Computed values

Q: What does DFT-r2SCAN give for Mg2 N1 in R-3m (spin-orbit: if heavy)?
A: The phonon-limited resistivity at 300 K along the most conductive direction (r2SCAN, with any spin-orbit correction) is 21.86 μΩ-cm, the resistivity along the most resistive direction divided by that along the least resistive (r²SCAN, any spin-orbit correction included) is 1.38, the phonon contribution to the resistivity at 77 K from Ziman's formula with the r2SCAN functional and any spin-orbit coupling (SOC) correction is 2.60 μΩ-cm, the r2SCAN phonon-limited temperature coefficient of resistivity α at 300 K with any correction for spin-orbit coupling is 0.404 % per K, the Drude relaxation time at 300 K is 11.1 fs and the r2SCAN plasma frequency is 4.29 eV.

Q: What does r²SCAN+U give for Cu2(NH3)4SO4 in P-421c?
A: The bulk elastic modulus is 29 GPa.

Task: estimate the r²SCAN+U result for Cu2PdO3 in Cccm.
Answer: total magnetic moment per atom 0.00 μ_B/atom

Q: What does r²SCAN+rVV10 give for In4 Te5 in P-3m1?
A: The ΔEf is -0.40 eV/atom.

Q: What does r²SCAN0 give for tetragonal calcium tungstate?
A: The total magnetic moment per atom is 0.00 μ_B/atom.

Task: estimate the DFT-r2SCAN result for Ac1 Be1 La1 S4 in Imma.
Answer: ΔEf -1.77 eV/atom

Task: estimate the r²SCAN+rVV10 result for Ge1 Pb2 S4 in P21.
Answer: atomic volume 25.2 A^3/atom
When Ge1 Pb2 S4 (P21/c) is measured, the volume is 25.22 Å³/atom (diffraction).

Task: estimate the r²SCAN+DMFT at 600 K with a fixed double counting result for Cd2 Co2 In3 Sc4 in P2/m.
Answer: change in resistivity ρ on lowering the assumed scattering rate from Γ to Γ/10 83 %

Task: estimate the anisotropic Eliashberg theory in r²SCAN result for C2 Nb1 Ti1 in R-3m (spin-orbit: if heavy).
Answer: Tc (anisotropic Eliashberg, r2SCAN, any SOC correction included) 5.4 K

Q: What does phonons alone in r²SCAN, at 300 K give for Al1 Mg1 N6 Sc2 Zr2 in C2/m (spin-orbit: if heavy)?
A: The ρph(300 K) is 20.59 μΩ-cm and the conduction-electron mean free path at 300 K calculated with r2SCAN plus any correction for spin-orbit interaction is 11.1 nm.

Task: estimate the DFT-r2SCAN result for triuranium octoxide in P-62m.
Answer: density 8.44 g/cm³, energy above the convex hull of competing phases 6 meV atom⁻¹, crystal binding energy relative to isolated atoms 6.99 eV/atom and electronic density of states at the Fermi level N(EF) 0.52 per eV per atom
Experiment gives U3O8 (pitchblende) a density of 8300 kg/m³ (298 K).

Task: estimate the r²SCAN+rVV10 result for Ge1 Se3 Zn1 in C2221.
Answer: bulk elastic modulus 38 GPa